DFT results

formula & symmetry & case & functional & remark & result & experiment \\
\hline
MoIr₃ & P6₃/mmc, #194 & - & r²SCAN & doubtful & average DOS within approximately ±0.2 eV of the Fermi level 0.640 states/eV per atom & - \\
LiMgSb & P6₃mc, #186 & - & r²SCAN & - & average volume per atom 24.3 Å³ per atom & - \\
Sc₆O & P3̄1m, #162 & -4.5% uniaxial strain along [0001], other dimensions held & HSE & - & frequency of the lowest Γ-point optical mode (negative values denote imaginary frequencies) 162.6 1/cm & - \\
SrPt₂Ag₃ & P6/mmm, #191 & - & GGA-PBEsol & - & frequency of the lowest Γ-point optical mode (negative values denote imaginary frequencies) 55.06 1/cm & - \\
Sn2Si3 & Imm2 & at 1.5 GPa & GGA-PBEsol & - & average DOS within approximately ±0.2 eV of the Fermi level 0.080 states/eV per atom & - \\
RbBe₂F₅ & C2, #5 & - & PBEsol0 & - & calculated min. direct gap 10.30 eV & - \\
ZrNb₂CN₂ & Imm2, #44 & - & GGA-PBEsol & - & formation energy from the elements -1.23 eV atom⁻¹ & - \\
YVOSe₂ & C2/m, #12 & - & PBEsol+SOC & - & magnetization M 0.40 μB/atom & - \\
AlGaSbBi & I2₁2₁2₁, #24 & - & r²SCAN & - & formation energy from the elements -0.12 eV atom⁻¹ & - \\
cubic Hf₃N₄ & I4̄3d, #220 & +3% uniaxial strain along [110] & HSE & - & calculated bandgap 1.95 eV & unstrained Hf3N4 (I-43d): band gap = 2.05 eV (soft X-ray absorption and emission spectroscopy) \\
Co4Ga3Ge & P4/mmm & - & HSE12s & doubtful & average volume per atom 14.8 Å³ per atom & - \\
Cs₂TeSOF₄ & Cm, #8 & - & GGA-PBEsol & - & θ_D from the mean sound velocity 128.6 K & - \\
Sr₃La₄O₉ & R3, #146 & - & r²SCAN & - & theoretical density 5.367 g cm⁻³; average nearest-neighbour interatomic distance 2.361 angstrom; length of lattice vector a 6.197 angstrom; c 26.86 angstrom; mean separation ⟨d⟩ between strontium and its 3 closest neighbors 2.469 angstrom & - \\
La2AuCu & P4/mmm & - & r²SCAN & - & bulk resistivity × MFP, basal plane 11.01 10⁻¹⁶ Ω m²; bulk resistivity × MFP, c direction 14.06 10⁻¹⁶ Ω m² & - \\
LaYO3 & P-3m1 & at 5 GPa & GW (G0W0 from r²SCAN) & - & calculated bandgap 5.47 eV & - \\
CaMgZn₂In & I4̄m2, #119 & - & r²SCAN & - & formation energy from the elements -0.29 eV atom⁻¹ & - \\
RbK₂P & Fm3̄m, #225 & - & PET-MAD-S 1.6 (machine-learned potential) & - & modulus of rigidity (Hill average) 6.78 GPa; polycrystalline Young's modulus (Hill) 18.11 GPa; stiffness matrix element C11 21.88 GPa; stiffness matrix element C12 16.56 GPa; stiffness matrix element C44 12.44 GPa; Poisson's ratio (Hill) 0.335 & - \\
Co₆ZnGaPb₄ & P6/mmm, #191 & - & HSE & doubtful: the cell isn't fully relaxed & magnetization M 0.89 μB/atom & - \\
Cd6MgSe3Te4 & R3m & - & GGA-PBEsol & doubtful: the gap is so narrow that the bands may be inverted & electron effective mass 0.05 m_0 & - \\
ordered Mg₀.₅Zn₀.₅SiP₂ & I4̄, #82 & - & rVV10 & - & calculated bandgap 1.38 eV & - \\
ordered MgTe₀.₅Se₀.₅ & P4/mmm, #123 & 3 + 3 superlattice & PET-OMAD-S+D3(BJ) (machine-learned potential) & - & formation energy from the elements -1.04 eV atom⁻¹ & - \\
SnGe₂As₃ & Cm, #8 & - & r²SCAN+rVV10 & doubtful: it includes the strain energy of another functional's geometry & formation energy from the elements -0.05 eV atom⁻¹ & - \\
TiPd₂Sn & I4/mmm, #139 & - & MS1 & - & formation energy from the elements -0.73 eV atom⁻¹ & - \\
ordered Cs₀.₅Rb₀.₅MgAs & P4mm, #99 & - & r²SCAN & - & average volume per atom 30.0 Å³ per atom & - \\
SnPbYI₇ & Cm, #8 & - & GGA-PBEsol & - & electron effective mass 0.32 m_0 & - \\
Ti₂GaN MAX phase & - & - & optB88-vdW & doubtful: it includes the strain energy of another functional's geometry & formation energy from the elements -1.31 eV atom⁻¹ & - \\
ordered Mg₀.₂₅Zn₀.₇₅Se₀.₇₅Te₀.₂₅ & P3m1, #156 & +1% biaxial strain in the (11-20) plane & WC & - & energy difference ΔE with respect to the unstrained lattice 1.365 meV/atom; mean in-plane normal stress in the tension-positive convention 0.962 GPa & - \\
Bi₃SbTe₄S₂ & Pm, #6 & - & LDA & - & formation energy from the elements -0.29 eV atom⁻¹ & - \\
Ca2AuO2Br & R-3m & -4.5% biaxial strain in the (0001) plane & r²SCAN+D3(BJ) & - & calculated min. direct gap 3.322 eV & - \\
Ca₃AlN₃ & P4/mmm, #123 & +1% uniaxial strain along [001] & HSE & - & frequency of the lowest Γ-point optical mode (negative values denote imaginary frequencies) 113.8 1/cm & - \\
MgHgSnPbP₄ & I4̄, #82 & - & GGA-PBEsol & - & modulus of rigidity (Hill average) 25.38 GPa; polycrystalline Young's modulus (Hill) 66.58 GPa; stiffness matrix element C11 79.29 GPa; stiffness matrix element C12 49.05 GPa; stiffness matrix element C13 48.11 GPa; stiffness matrix element C33 81.55 GPa & - \\
CuZr₂As₃ & P4̄m2, #115 & - & PET-OMat-S (machine-learned potential) & - & formation energy from the elements -0.70 eV atom⁻¹ & - \\